Simulation summary

Task: estimate the DFT (PBEsol) result for intermetallic SrCa₂Ag (P4mm, No. 99).
Answer: room-temperature resistivity 18.6 micro-ohm cm

As measured, MnCr2S4 (Fd-3m) has a volume of 18.45 Å³/atom (diffraction).
Q: What does r2SCAN meta-GGA give for MnCr2S4 (P-1) (remark: doubtful)?
A: The mean atomic volume is 17.5 Å^3/atom.

Task: estimate the r2SCAN meta-GGA result for Cd₄SSe₂Te (P4mm, No. 99).
Answer: enthalpy of formation -0.58 eV/atom

Task: estimate the HSE06 hybrid DFT result for InGa2P2Sb (Cm).
Answer: electron band mass 0.09 m_e

Q: What does r²SCAN-L give for sodium aluminum gallium selenide (Na₂AlGaSe₄) (I4̄, No. 82)?
A: The energy relative to the composition-weighted average of NaAlSe₂ and NaGaSe₂ in their I4̄2d forms is 0.331 meV per atom.

Q: What does PET-OMat-S (machine-learned potential) give for LaYAg2 (Fm-3m)?
A: The bulk modulus K is 56 GPa.

Task: estimate the r2SCAN meta-GGA result for yttrium scandium gallium nitride (YScGa₂N₄) (P4/mmm, No. 123) (remark: without LO-TO splitting).
Answer: top zone-centre optical mode 632 cm-1

Q: What does LDA (VWN) give for scandium nitride (Sc₂N) (R3̄m, No. 166)?
A: The DOS within ~0.2 eV of EF is 0.890 states/eV per atom.